First-principles data

trigonal GaB2N2P in P3m1
functional: r²SCAN+D3(BJ)
cell volume per atom: 9 A^3/atom

Li3Os3PdO8 in R-3m
functional: GGA-PBEsol
cell volume per atom: 10 A^3/atom

trigonal ordered In0.5Ga0.5N in P3m1
functional: GFN1-xTB (tight binding)
cell volume per atom: 15 A^3/atom

cubic RbSnBr3 in Pm-3m, under biaxial strain of +1% in the (111) plane
functional: GGA-PBEsol
cell volume per atom: 39 A^3/atom

orthorhombic HfMoSi2 in Pmm2
functional: SCAN
cell volume per atom: 16 A^3/atom

tetragonal Ni4SiAs8 in I41/a
functional: GGA-PBE
cell volume per atom: 17 A^3/atom

YInN2 in P21/m, +1.5% biaxial strain in the (010) plane
functional: r²SCAN
cell volume per atom: 14 A^3/atom

CuAu-ordered Ga0.5Al0.5N
functional: r²SCAN
cell volume per atom: 11 A^3/atom

monoclinic ordered Sn0.5Ge0.25Si0.25O2 in Pm, under biaxial strain of +1% in the (001) plane
functional: rigid-ion Morse (force field)
cell volume per atom: 10 A^3/atom

hexagonal AlBN2 in P-6m2
functional: r²SCAN+D3(BJ)
cell volume per atom: 12 A^3/atom

hexagonal Ag3Ni2In in P-6m2, under biaxial strain of -1% in the (0001) plane
functional: r²SCAN
cell volume per atom: 16 A^3/atom

cubic NaLaHfTiO6 in F-43m
functional: r²SCAN
cell volume per atom: 13 A^3/atom

orthorhombic TaTi2Al6 in C222, at a pressure of 5 GPa
functional: PET-MAD-S 1.6 (machine-learned potential)
cell volume per atom: 16 A^3/atom

monoclinic HfWO4 in P21
functional: r²SCAN
cell volume per atom: 11 A^3/atom

orthorhombic CrWB2 in Amm2, under biaxial strain of +1.2% in the (100) plane
functional: GGA-PBEsol
cell volume per atom: 9 A^3/atom

monoclinic LaScTa2O8 in Cm, ε_[001] = -0.75%, uniaxial
functional: GGA-PBEsol
cell volume per atom: 13 A^3/atom

wurtzite ZnS in P63mc
functional: revPBE+D3(BJ)
cell volume per atom: 19 A^3/atom
measured: volume 19.81 Å³/atom (diffraction)

tetragonal NbTi3Al4 in P4/mmm
functional: GGA-PBEsol
cell volume per atom: 16 A^3/atom

MgCdZn8Se10 in P3m1, +3% biaxial strain in the (10-10) plane
functional: GGA-PBEsol
cell volume per atom: 24 A^3/atom

LaGa3B4O12 in R32
functional: GGA-PBE
cell volume per atom: 10 A^3/atom

trigonal Ge11Sn in P3m1
functional: r²SCAN+D3(BJ)
cell volume per atom: 24 A^3/atom

monoclinic Mg4Zn3O7 in Cm, ε_[001] = +3%, uniaxial
functional: SevenNet-l3i5 (machine-learned potential)
cell volume per atom: 10 A^3/atom

rhombohedral ordered Sn0.2Ge0.4Si0.4 in R3m, at a pressure of 1 GPa
functional: GFN1-xTB (tight binding)
cell volume per atom: 25 A^3/atom

rhombohedral MgScAlO4 in R3m
functional: MACE-MPA-0 (machine-learned potential)
cell volume per atom: 11 A^3/atom

cubic CaZrO3 in Pm-3m
functional: SevenNet-0 (machine-learned potential)
cell volume per atom: 14 A^3/atom
measured: volume 12.99 Å³/atom (diffraction)

HgMnSi in F-43m
functional: GGA-PBEsol
remark: not the ground state
cell volume per atom: 19 A^3/atom

monoclinic ordered GaP0.5As0.5 in Cm
functional: GGA-PBEsol
cell volume per atom: 21 A^3/atom

orthorhombic BeIBr in Ima2
functional: PET-MAD-S 1.6+D3(BJ) (machine-learned potential)
cell volume per atom: 31 A^3/atom

HfZrS4 in P-4m2
functional: LDA
cell volume per atom: 19 A^3/atom

cubic CuCd in Pm-3m
functional: r²SCAN
cell volume per atom: 16 A^3/atom

monoclinic CdAlS2Cl in P2/m, at a pressure of 1.5 GPa
functional: r²SCAN+D3(BJ)
cell volume per atom: 22 A^3/atom

rhombohedral ordered NaTa0.5Nb0.5O3 in R-3
functional: SevenNet-0 (machine-learned potential)
cell volume per atom: 12 A^3/atom